- Mo6Ni7 in R-3m, +3% uniaxial strain along [1-100]: EAM (force field) atomic volume 13.6 A^3/atom
- Ti$_{2}$Ta$_{2}$Nb$_{2}$C$_{3}$ in C2/m, +1.5% biaxial strain in the (001) plane: SevenNet-0 (machine-learned potential) atomic volume 14.2 A^3/atom
- In$_{2}$Sc$_{3}$GaN$_{6}$ in Pm: LAK atomic volume 11.8 A^3/atom
- BaCu2SnGe in I4mm: PBEsol atomic volume 21.2 A^3/atom
- WCu$_{3}$ in Fm-3m: r²SCAN-L atomic volume 12.8 A^3/atom
- Zr$_{4}$O$_{2}$SbS in P-6m2: PBEsol atomic volume 15.7 A^3/atom
- La$_{4}$PdAg$_{3}$ in Pmm2: HSE06 atomic volume 28.4 A^3/atom
- Lu$_{3}$Cu$_{3}$SeS$_{5}$ in P31m: HSE06 atomic volume 20.4 A^3/atom
- Ca$_{3}$Ag$_{2}$Al in P4/mmm: HSE06 atomic volume 26.2 A^3/atom
- Mg$_{2}$CdCl$_{6}$ in C2/m: r²SCAN+D3(BJ) atomic volume 22.9 A^3/atom
- TiTaIrNi$_{5}$ in Pmm2, -0.5% biaxial strain in the (010) plane: r²SCAN atomic volume 12.2 A^3/atom
- Ag$_{2}$Zn$_{2}$AlGaSe$_{6}$ in P1, -4.5% uniaxial strain along [010]: MACE-MPA-0 (machine-learned potential) atomic volume 24.6 A^3/atom
- AuPd3 in Cmmm, at 1.5 GPa: optB88-vdW atomic volume 15.9 A^3/atom
- CsPbBr$_{3}$ in Cmcm, -1% uniaxial strain along [100]: HSE06 atomic volume 39.7 A^3/atom [observed: unstrained CsPbBr3 (Pnma): volume = 39.66 Å³/atom (293 K, diffraction)]
- PtLi$_{7}$ in Fm-3m, +3% biaxial strain in the (001) plane: r²SCAN (remark: doubtful) atomic volume 15.6 A^3/atom
- Ti$_{2}$CSi in P6$_{3}$/mmc: PET-OMat-S (machine-learned potential) atomic volume 13.0 A^3/atom
- BaCu$_{2}$SiSe$_{4}$ in I222, +0.8% uniaxial strain along [100]: PBEsol atomic volume 24.2 A^3/atom
- BaLaNiSbO$_{6}$ in Cm: PBEsol atomic volume 12.9 A^3/atom
- InGaP$_{2}$ in P3m1, +3% biaxial strain in the (0001) plane: PBEsol atomic volume 23.8 A^3/atom
- Cu$_{6}$ZnO$_{8}$ in Fm-3m, -0.5% uniaxial strain along [111]: PBEsol atomic volume 12.2 A^3/atom
- Sr2Pt3AuSn4 in P-4m2: r²SCAN atomic volume 23.6 A^3/atom
- MnCoSe$_{2}$ in P-4m2: rVV10 (remark: doubtful) atomic volume 19.8 A^3/atom
- NbMo$_{2}$S$_{4}$ in C2/m: MS-PBEl atomic volume 16.7 A^3/atom
- Cu2Sb-type MnAlGe in P4/nmm, -1% uniaxial strain along [100]: PBEsol atomic volume 14.3 A^3/atom [observed: unstrained MnAlGe (P4/nmm): volume = 15.15 Å³/atom (diffraction)]